Calculated properties

With DFT-LDA, we obtain for a sheet of Pt3HfSe4Te4 (No. 156) (2 layers) (remark: doubtful) an electron affinity (EA) of 5.59 eV.
Calculations on the (11-20) surface of Al2AsBi (P3m1) (12.8 Å film) with AM05 yield a computed E_g (direct) of 0.792 eV.
Calculations on a sheet of palladium(II) bromide (No. 166) (2 layers) with rev-vdW-DF2 yield a density of states within about 0.2 eV of the Fermi energy of 1.829 states/eV per atom.
Calculations on a neutral missing W atom (v(W)) in Al6WTi (No. 123) (32-atom cell, from the pure elements) with revPBE (remark: doubtful: it includes the strain energy of another functional's geometry) yield a formation energy E_f of 0.44 eV.
Calculations on the (110) surface of Heusler TiCo2Sn (Fm-3m) (8.5 Å film) with MACE-MPA-0 (machine-learned potential) yield a surface energy of 1.59 J/m^2.
Calculations on Pb incorporated on the Sn sublattice (Pb(Sn)) in SnCu4Mg (No. 216) (1 in 4) with PET-OMAD-S (machine-learned potential) yield a substitution energy of 0.78 eV.
Calculations on the (010) surface of CoPtNi (Imm2) (8.9 Å film) with DFT (PBE) yield a density of states within about 0.2 eV of the Fermi energy of 1.269 states/eV per atom, a spin polarization around the Fermi energy of -64.62 % and a largest atomic spin magnetic moment of 1.951 Bohr magnetons.
Calculations on theta-alumina with HSE06@PBE yield a computed VBM–CBM gap of 6.24 eV. In the lab, Al2O3 (C2/m) shows a band gap of 7.4 eV (θ).
With DFT (PBE), we obtain for GeSi2N4 (No. 6) a lattice parameter a of 7.785 Å, a length of lattice vector b of 2.985 Å, a unit-cell edge length c of 7.815 Å, a mass per unit volume of 3.891 g/cm^3, a mean nearest-neighbour distance of 1.757 Å and a cell angle beta (conventional cell) of 119.7 degrees.
With PBE+D3(BJ), we obtain for Sb4As3Br3 (No. 12) an enthalpy of formation of -0.22 eV per atom.
With revPBE+D3, we obtain for IGZO (No. 160) (remark: doubtful: it includes the strain energy of another functional's geometry) an enthalpy of formation of -1.62 eV per atom.
Calculations on Pd4SiGe3 (I4mm) with rSCAN (remark: doubtful: it includes the strain energy of another functional's geometry) yield an enthalpy of formation of -0.36 eV per atom.
Calculations on Co4HfZrSi2Ge2 (Amm2) with DFT (PBE) yield an enthalpy of formation of -0.61 eV per atom.
With DFT (r2SCAN), we obtain for Zn2Cd4SeSTe4 (No. 5) an electron effective mass of 0.10 m_e.
With DFT (r2SCAN), we obtain for Co4V2TiZrSi4 (No. 6) (remark: doubtful: it includes the strain energy of another functional's geometry) a TiVCo2Si2–ZrVCo2Si2 mixing energy (Pmn21 endmembers as reference) of 3.344 meV/atom.
With DFT (PBE), we obtain for a sheet of niobium dioxide (remark: doubtful) a density of states within about 0.4 eV of the Fermi energy of 0.591 states/eV per atom.
With PBE+D3, we obtain for AlGaS3 (0 0 1) (No. 12) (6.8 Å film) an ionisation energy of 6.65 eV.
Calculations on AlGa2Sb3 (1 0 0) (No. 44) (6.6 Å film) with DFT-LDA yield an electron affinity (EA) of 4.67 eV.
Calculations on Ni3Pd2PtSi3 (No. 38) with MACE-MPA-0 (machine-learned potential) yield a volume per atom of 12.8 Å3/atom.
With DFT (PBEsol), we obtain for Pd2IrPtGe2Si2 (No. 6) a volume per atom of 15.2 Å3/atom.
Calculations on zinc metasilicate (0 0 1) (No. 12) (5.5 Å film) with WC (remark: doubtful: it includes the strain energy of another functional's geometry) yield a surface energy of 1.05 J/m^2.
With PBE+D3(BJ), we obtain for a sheet of GaSbTe3 (No. 160) (3 layers) a mean nearest-neighbour distance of 2.896 Å, a geometric thickness (center to center of the outermost atoms) of 26.57 Å and an average layer-to-layer distance of 9.764 Å.
Calculations on delafossite CoPtO2 (11-20) (4.2 Å film) with PBE+U yield a computed VBM–CBM gap of 0.00 eV. In experiments on bulk CoPtO2 (delafossite 3R, R-3m), the band gap is 0 eV (metallic, no gap).
With DFT (PBEsol), we obtain for a neutral Si antisite on the C site (Si(C)) in wurtzite silicon carbide (under -0.75% of biaxial strain in the (0001) plane, 36-atom cell, C-rich) a formation energy E_f of 5.01 eV.